DFT results

PET-OMat-S (machine-learned potential) run on Cd7S2Se2Te3 (space group C2/m) finished: formation energy from the elements = -0.38 eV per atom
DD-RSH-CAM run on ScPO4 (space group P6222), on the lattice of AlPO4 finished: calculated bandgap = 9.65 eV [experiment: unstrained ScPO4 (I41/amd): optical gap 7.0 eV (single crystal, excitonic)]
HISS run on C8H9NSe (space group P-1) finished: calculated bandgap = 3.39 eV
HSE06 run on Al2In3Sb3As2 (space group Cm), at 1 GPa finished: calculated bandgap = 0.91 eV
PET-MAD-S 1.6 (machine-learned potential) run on LaHg2Zn (space group Fm-3m) finished: K0 = 68 GPa
r2SCAN run on CrCo (space group R-3m) finished: calculated bandgap = 0.00 eV
HSE06 run on In2Sc2P3F3 (space group C2), +3% uniaxial strain along [010], other dimensions held finished: calculated Eg (direct) = 1.435 eV, strain energy per atom = 4.188 meV per atom, uniaxial stress (+ tensile, − compressive) = 2.450 GPa
PBEsol run on NbZrSi2P2 (space group P4mm) finished: near-Fermi-level density of states (DOS, window half-width ≈ 0.2 eV) = 0.237 states/eV per atom, Voigt–Reuss–Hill shear modulus = 82.43 GPa, Hill Young's modulus EH = 211.1 GPa, C11 = 294.9 GPa, C12 = 82.27 GPa, C13 = 86.60 GPa
PBEsol run on Ti2LaKO6 (space group Amm2), on the lattice of KLaHf2O6 finished: direction-averaged hole mass mh (harmonic mean) = 1.377 mₑ
r2SCAN run on SnPdU (space group P6/mmm) finished: lowest zone-center optical phonon frequency (negative if imaginary) = 75.87 1/cm
rev-vdW-DF2 run on PF3 (space group Ama2), +1.5% biaxial strain in the (100) plane, other dimensions held finished: strain energy per atom = -0.700 meV per atom, mean in-plane normal stress in the tension-positive convention = 0.266 GPa
sX-LDA run on KTlCa2Br6 (space group R3) finished: calculated Eg (direct) = 4.622 eV, 50th-percentile optical transition energy = 8.380 eV
CHGNet 0.3.0+D3(BJ) (machine-learned potential) run on C6H15Cl3CuN2O (space group Pna2_1) (remark: without LO-TO splitting) finished: ω_max(Γ) = 3268 1/cm
HSE06 run on PbSnCaSrTe4 (space group P2/m), +3% uniaxial strain along [010] finished: a-axis length = 7.910 Å, b-axis length = 4.731 Å, c = 7.953 Å, crystal density = 5.727 g cm⁻³, average nearest-neighbor distance = 3.227 Å, shortest Pb nearest-neighbour distance = 3.291 Å
HSE06 run on B2 PdMn, +1.2% biaxial strain in the (001) plane (remark: not the ground state) finished: mean atomic volume = 15.5 A^3/atom [experiment: unstrained PdMn (Pm-3m): volume 15.63 Å³/atom (diffraction)]
PBEsol run on Zn9Ni2Au (space group P4/mmm) finished: crystal density = 9.466 g cm⁻³, average nearest-neighbor distance = 2.588 Å, a-axis length = 3.787 Å, c = 11.04 Å, average Zn-site bond length (12 nearest neighbors) = 2.654 Å